Simulation summary

formula	space group	functional	mean atomic volume [Å³/atom]	lab value
BaCu2In	R-3m	PBEsol	24	-
GaAlIn2Se6	P1, no. 1	PBEsol	26	-
Sn6S2SeTe3	C2/m, no. 12	SevenNet-0 (machine-learned potential)	29	-
Ir4Zr4Si3Ge	Pm, no. 6	SevenNet-0 (machine-learned potential)	17	-
Y6As5Bi	C2/m	PBEsol	25	-
WTa5C6	C2/m, no. 12	r2SCAN	11	-
TlKO2	R-3m, no. 166	SevenNet-0 (machine-learned potential)	16	-
InScS2	P6_3/mmc, no. 194	r2SCAN	23	-
B3 BeTe	-	r2SCAN	23	-
GaAlCu6Zr4	Fmm2, no. 42	PET-OMat-S (machine-learned potential)	16	-
Cu2Y3	Cmmm, no. 65	r2SCAN	24	-
CsRb3Ag2PAs	Pm	HSE06	34	-
Zn4Mg4Te3Se5	P1, no. 1	r2SCAN	27	-
V2ZnO6	C2, no. 5	PET-OMat-S (machine-learned potential)	15	volume = 11.07 Å³/atom (diffraction)
MgBeC	F-43m	PET-MAD-S 1.6 (machine-learned potential)	10	-
GaIn3Te3S	P1, no. 1	PBEsol	26	-